{"compound": "antimonselite (Sb₂Se₃)", "method": "rev-vdW-DF2", "volume [A^3/atom]": 27.6, "experiment": "volume 26.92 Å³/atom (diffraction)"}
{"compound": "tetragonal CsAuI₃ perovskite", "method": "AM05", "a [Å]": 8.307, "c-axis lattice parameter [Å]": 12.337, "experiment": "a = 8.284, c = 12.092 Å (tetragonal distorted perovskite, powder X-ray diffraction)"}
{"compound": "monoclinic ZnAs₂", "method": "MS2", "formation energy from the elements [eV/atom]": -0.14, "experiment": "formation enthalpy -73.61 kJ/mol, or -0.2543 eV/atom (emf of a molten-salt cell)"}
{"compound": "Sr₂(VO)₃(SeO₃)₅", "space_group": "Pnma", "method": "r2SCANh", "formation energy from the elements [eV/atom]": -1.86}
{"compound": "orthorhombic PtSi", "method": "r2SCAN-L", "a [Å]": 5.687, "unit-cell edge length b [Å]": 3.617, "c-axis lattice parameter [Å]": 5.987, "experiment": "a = 5.577 Å (diffraction, on the paper's own axes)"}
{"compound": "orthorhombic Ca₂Ge", "method": "DFT-PBEsol", "a [Å]": 7.522, "unit-cell edge length b [Å]": 4.802, "c-axis lattice parameter [Å]": 8.960, "experiment": "a = 7.734, b = 4.834, c = 9.069 Å (diffraction, on the paper's own axes)"}
{"compound": "Heusler Ni₂MnSn", "method": "r2SCAN+D3", "formation energy from the elements [eV/atom]": -0.27, "experiment": "formation enthalpy -118.8 kJ/mol (298 K, direct reaction calorimetry)"}
{"compound": "hexagonal TaB₂", "method": "rev-vdW-DF2", "bulk modulus [GPa]": 309, "experiment": "bulk modulus 336.3 GPa (AlB2-type hexagonal, powder, equation of state from high-pressure X-ray diffraction)"}
{"compound": "monoclinic Ga₂S₃", "method": "DFT-PBEsol", "volume [A^3/atom]": 21.3, "experiment": "volume 21.34 Å³/atom (294 K, diffraction)"}
{"compound": "cubic perovskite KNiF₃", "method": "PBE+D3", "local spin moment on Ni [μ_B]": 1.55, "experiment": "ordered moment 2.2 μB (perovskite, for Ni)"}
{"compound": "ScCu2", "space_group": "I4/mmm", "method": "PET-MAD (a learned potential that was trained on r2SCAN), at its own relaxed structure and not DFT's", "formation energy from the elements [eV/atom]": -0.25}
{"compound": "α-Mg₃Bi₂", "space_group": "P3̄m1", "method": "revPBE+D3", "volume [A^3/atom]": 26.5}
{"compound": "Ba2GdInSe5", "space_group": "Cmc21", "method": "BEEF-vdW", "remark": "in its own antiferromagnetic order", "net spin moment [μB/atom]": 0.00}
{"compound": "NH₄Cl", "space_group": "P4̄3m", "method": "vdW-DF3-opt2", "G_iso [GPa]": 15.6, "polycrystalline elastic modulus E [GPa]": 39.5, "ν (polycrystalline)": 0.266, "elastic tensor component C11 [GPa]": 48.6, "elastic tensor component C12 [GPa]": 17.9, "elastic tensor component C13 [GPa]": 17.9}
{"compound": "Nd₃Ga₃Ge₂O₁₀S₃", "space_group": "P6̄2c", "method": "AM05", "volume [A^3/atom]": 15.2}
{"compound": "KSb", "space_group": "P21/c", "method": "HSE06+D3", "calculated Eg [eV]": 1.33, "experiment": "band gap 0.9 eV"}
{"compound": "BaV2O6·H2O", "space_group": "P212121", "method": "MS2", "volume [A^3/atom]": 13.7}
{"compound": "barium gadolinium zinc oxide BaGd₂ZnO₅", "space_group": "Pnma", "method": "HSEsol", "static k value": 21.0, "experiment": "static permittivity 17.2 (ceramic, at 9.8 GHz)"}
{"compound": "chalcopyrite ZnGeP₂", "space_group": "I4̄2d", "method": "PBEsol, at 300 K with vibrations, on the crystal relaxed again in that", "volume [A^3/atom]": 19.8, "experiment": "volume 20.05 Å³/atom (diffraction)"}
{"compound": "lanthanum nickel boride LaNi₁₂B₆", "space_group": "Cmc2₁", "method": "revPBE", "formation energy from the elements [eV/atom]": -0.39}
{"compound": "cesium potassium manganese fluoride Cs₂KMnF₆", "space_group": "Fm3̄m", "method": "vdW-DF3-opt2", "a [Å]": 9.004, "experiment": "a = 9.067 Å (single crystal, single-crystal X-ray diffraction)"}
{"compound": "spinel ZnCr₂Se₄", "method": "rev-vdW-DF2", "volume [A^3/atom]": 20.8}
{"compound": "ottemannite Sn₂S₃", "method": "MACE-MPA-0 (a learned potential that was trained on PBE), at its own relaxed structure and not DFT's", "formation energy from the elements [eV/atom]": -0.41, "experiment": "formation enthalpy -254 kJ/mol (at 298 K, by Knudsen effusion)"}
{"compound": "chalcopyrite AgInSe₂", "space_group": "I4̄2d", "method": "optB86b-vdW", "a [Å]": 6.149, "c-axis lattice parameter [Å]": 11.909, "experiment": "a = 6.091, c = 11.712 Å (chalcopyrite)"}